Computed values

[r²SCAN] Pb2Pa2O7 (lead protactinium oxide) in Fd-3m, No. 227: K_0 = 115 GPa
[r²SCAN] AlGeSe3 in P-31m, No. 162: K_0 = 26 GPa
[r²SCAN] Be7NiAl8Si8N24 in P1: K_0 = 219 GPa
[r²SCAN+rVV10] Ti3AlB4 in P-6m2: K_0 = 193 GPa
[r²SCAN] Ti-Pd-Al compound Ti2PdAl3 in P6_3/mmc, No. 194: K_0 = 132 GPa
[r²SCAN] Pr2Hf2O7 pyrochlore: K_0 = 180 GPa
[r²SCAN] Mn-Co-Ga compound MnCo2Ga8 in I4/mmm, No. 139: K_0 = 102 GPa
[r²SCAN] Hf2Sb3Te in Pnnm: K_0 = 85 GPa
[r²SCAN+rVV10] Ba3Nb2O7 (barium niobium oxide) in I4/mmm, No. 139: K_0 = 148 GPa
[r²SCAN] ordered Ga0.5Al0.5Sb in R3m, No. 160: K_0 = 55 GPa
[r²SCAN] Ti3ZnO (titanium zinc oxide) in Cmcm, No. 63: K_0 = 159 GPa
[r²SCAN] hexagonal lanthanum oxysulphide in P-3m1, No. 164: K_0 = 104 GPa
[r²SCAN] Ca-Mg-Al compound CaMgAl3 in I-4m2, No. 119: K_0 = 55 GPa
[GGA-PBEsol] AlHf3N2 (aluminum hafnium nitride) in P6_3/mmc, No. 194: K_0 = 192 GPa
[r²SCAN] alpha-manganese monoarsenide: K_0 = 69 GPa [experiment: bulk modulus = 28.8 GPa (single crystal, Reuss value from compliances measured by Dörfler and Bärner)]
[r²SCAN] Sc5Pt4Si6 (scandium platinum silicide) in Immm, No. 71: K_0 = 146 GPa